DFT results

Crystal; Space group; System; Functional; Remark; Result; measured
Ti₂TaMoAl₈; Pmm2; zinc at the aluminum position (Zn_Al) (site 3 of 8), 1/16 substitution; DFT (r2SCAN); -; density of states within about 0.4 eV of the Fermi energy 0.473 states/eV per atom; -
CaTaGe; P4/nmm; neutral tantalum-site vacancy (V_Ta), 24 atoms per supercell; DFT (r2SCAN); -; density of states within about 0.4 eV of the Fermi energy 0.646 states/eV per atom; -
Ti3Rh6FeCo2; C2/m; -; DFT (r2SCAN); "not the ground state; doubtful: it relaxed to a cell whose proportions differ from the given one's by over 8%"; net magnetization 0.73 μB/atom; -
NiGaSn; F-43m; Si substituting for Ga, 1 in 8; DFT (LDA); doubtful: it includes the strain energy of another functional's geometry; substitutional energy 0.30 eV; -
FeCo₂Ge₂; Pmma; -; MACE-MPA-0 (machine-learned potential); -; bulk elastic modulus 166 GPa; -
Zr₂In; C2/m; (001) face, 13.8 Å thin film; DFT (r2SCAN); -; work function 3.61 eV; -
3R-copper aluminum oxide; -; bismuth at the copper position (Bi_Cu), 1/13 substitution; hybrid DFT (HSE06); doubtful: two programs disagree under PBEsol; largest single-site spin moment (m_max) 0.204 μB; -
Zr₄In₂N; I4₁/amd; -; r2SCAN+D3(BJ)-ATM+SOC; doubtful: it includes the strain energy of another functional's geometry; enthalpy of formation -0.86 eV atom⁻¹; -
MgZrPdZn; F4̄3m; (110) face, 4.6 Å thin film; DFT (r2SCAN); -; "average nearest-neighbor distance 2.663 Å; film thickness measured between the outermost atomic centers 2.582 Å; closest atom–atom distance 2.599 Å"; -
A15 Nb₃Au; -; iridium at the niobium position (Ir_Nb), 1/24 substitution; SCAN+rVV10; doubtful: it includes the strain energy of another functional's geometry; substitutional energy -0.54 eV; -
Ru₅Co₂; R3̄m; -; DFT (PBEsol); -; "density of states within about 0.4 eV of the Fermi energy 1.191 states/eV per atom; spin polarization ratio near the Fermi energy -16.17 %; largest single-site spin moment (m_max) 1.593 μB"; -
Mg₂CdZn₄O₇; R3m; neutral zinc-site vacancy (V_Zn) (site 1 of 4), pure-element reservoirs, 42-atom supercell; r2SCAN+D3(BJ); -; formation energy E_f 6.41 eV; -
filled skutterudite ThRu₄P₁₂; -; -; hybrid DFT (HSE06); -; "calculated maximum bandgap in the neighbourhood of the Fermi energy 0.370 eV; calculated occupied-unoccupied gap 0.370 eV"; -
cubic spinel copper chromite; -; neutral chromium antisite on the copper site (Cr_Cu), pure-element reservoirs, 28-atom supercell; r2SCAN+rVV10; -; formation energy E_f -2.29 eV; -
Ga₂Se₅; C2/m; two-dimensional structure, thickness 1 layer; r2SCAN+D4; -; electron affinity 3.85 eV; -
WRhPtNi; I4̄m2; zinc at the platinum position (Zn_Pt), 1/8 substitution; DFT (PBEsol); -; density of states within about 0.4 eV of the Fermi energy 0.700 states/eV per atom; -
MnFe7; I4/mmm; -; DFT (PBEsol); -; "density of states within about 0.4 eV of the Fermi energy 1.034 states/eV per atom; spin polarization ratio near the Fermi energy 40.51 %; largest single-site spin moment (m_max) 2.296 μB"; -
HfNb₅C₄; C2/m; (100) face, 13.2 Å thin film; hybrid DFT (HSE06); -; calculated band-gap energy 0.00 eV; -
NaLiCuAs; Ama2; -; DFT (r2SCAN); -; "G_H 17.99 GPa; Hill-averaged Young's modulus 46.58 GPa; excess enthalpy over a mechanical mixture of Cmcm Na₂CuAs and Cmcm Li₂CuAs 33.12 meV per atom; Poisson's ratio from the Hill-averaged bulk and shear moduli 0.294; v_L (polycrystal) 4.056 km/s; S-wave velocity of the polycrystalline material 2.189 km/s"; -
FeRh₄; I4/mmm; (101) face, 7.9 Å thin film; hybrid DFT (HSE06); "not the ground state; doubtful"; work function 4.24 eV; -
wolframite-type scandium niobate; P2/c; cadmium at the niobium position (Cd_Nb), 1/4 substitution; DFT (r2SCAN); -; "calculated maximum bandgap in the neighbourhood of the Fermi energy 2.933 eV; calculated occupied-unoccupied gap 0.058 eV"; undoped ScNbO4 (monoclinic wolframite-type, P2/c): band gap = 4.8 eV (powder, UV-vis diffuse reflectance)
Sc2PtPd; -; (110) film, about 9 Å thick, with Ni for the outermost Pd; DFT (LDA); -; density of states within about 0.2 eV of the Fermi energy 0.599 states/eV per atom; -
Ru₂Si; C2/m; -; DFT (r2SCAN); -; calculated band-gap energy 0.00 eV; -
VPd2Cu; Fmmm; Mn substituting for V, 1 in 8; DFT (PBEsol); -; "density of states within about 0.4 eV of the Fermi energy 0.765 states/eV per atom; spin polarization ratio near the Fermi energy -1.52 %; net spin magnetic moment per cell 2.944 μB; largest single-site spin moment (m_max) 3.812 μB"; -